Within HSE06, LaTaO$_{4}$ in #88 ((001) plane strained biaxially by +3.6%) is found to have a volume per atom of 14.7 A^3/atom. When unstrained LaTaO4 (Cmc21) is measured, the volume is 13.63 Å³/atom (diffraction).
hexagonal La$_{2}$O$_{3}$ in #164 (+1% [1$\bar{1}$00] uniaxial strain) was studied in PBEsol, where its volume per atom equals 16.0 A^3/atom. In experiments on unstrained La2O3 (Ia-3), the volume is 18.62 Å³/atom (diffraction).
Within PBEsol, LaPtGe3 in I4mm is found to have a volume per atom of 19.9 A^3/atom.
TiZr$_{4}$ in #166 was studied in HSE06, where its volume per atom equals 21.9 A^3/atom.